Ag₄TiSc in P4/mmm | PET-OMat-S (machine-learned potential) | bulk modulus B0: 98 GPa
AlCuNi₂ in P2/m | EAM (force field) (remark: doubtful: it relaxed to a cell whose proportions differ from the given one's by over 8%) | bulk modulus B0: 72 GPa
Ag₅Y₂Si₂ in P4/mmm, on the lattice of Y2Pd5Si2 | SevenNet-l3i5 (machine-learned potential) | bulk modulus B0: 130 GPa
Mg₅Cd₃S₄Se₄ in P3m1 | MACE-MPA-0 (machine-learned potential) | bulk modulus B0: 48 GPa
NbN in I41md | rev-vdW-DF2 | bulk modulus B0: 320 GPa [observed: NbN (hexagonal epsilon, P63/mmc): bulk modulus = 373 GPa (ceramic, 300 K, ultrasonic measurements)]
Al₂Hg₃Se₆ in R3 | MACE-MPA-0 (machine-learned potential) | bulk modulus B0: 28 GPa
anatase-type SnO2 in I41/amd | SevenNet-0 (machine-learned potential) | bulk modulus B0: 135 GPa [observed: SnO2 (rutile, P42/mnm): bulk modulus = 218 GPa (K' fixed at 7)]
RuW₅Ta₆ in Immm | DFT-r2SCAN | bulk modulus B0: 263 GPa
Ga₄ScLuLa₂ in P4/mmm | PET-OMAD-S (machine-learned potential) | bulk modulus B0: 66 GPa
InCuPd₂ in P4/mmm | DFT-HSE06 | bulk modulus B0: 140 GPa
Zn₂Mn₂HgSTe₄ in P1 | SevenNet-0 (machine-learned potential) | bulk modulus B0: 43 GPa
Pt₅TiP in P4/mmm | PET-OMat-S (machine-learned potential) | bulk modulus B0: 213 GPa
ZnPtLa₂Mg₄ in Amm2 | DFT-r2SCAN | bulk modulus B0: 53 GPa
BiNa₂Rb in Cmcm | DFT-PBEsol | bulk modulus B0: 9 GPa
PtTaS₄ in P2/m | rVV10 | bulk modulus B0: 42 GPa
BiSnCu₂In in C2/m | DFT-PBEsol | bulk modulus B0: 69 GPa